Calculated properties

With DFT-PBEsol, we obtain for monoclinic MgAg2Al2 (space group C2/m, monoclinic) (at 1.5 GPa) a volume per atom of 16.9 Å^3/atom.
Calculations on tetragonal MgIn2ZrN4 (space group I-42m, tetragonal) with hybrid DFT (HSE06) yield a lowest zone-centre optic mode frequency (negative when imaginary) of 137.5 1/cm.
With hybrid DFT (HSE06), we obtain for delafossite LaCuO2 (space group R-3m, rhombohedral) ((0001) in-plane biaxial strain of -1.2%) (remark: without LO-TO splitting) a highest-frequency Γ mode without LO–TO splitting of 646 1/cm. As measured, unstrained LaCuO2 (3-layer polytype, R-3m) has a highest zone-centre phonon of 652 cm⁻¹ (powder, Raman).
With SevenNet-0 (machine-learned potential), we obtain for Heusler FeCo2Ge (space group Fm-3m) (-1.2% uniaxial strain along [110]) (remark: without LO-TO splitting) a highest-frequency Γ mode without LO–TO splitting of 229 1/cm.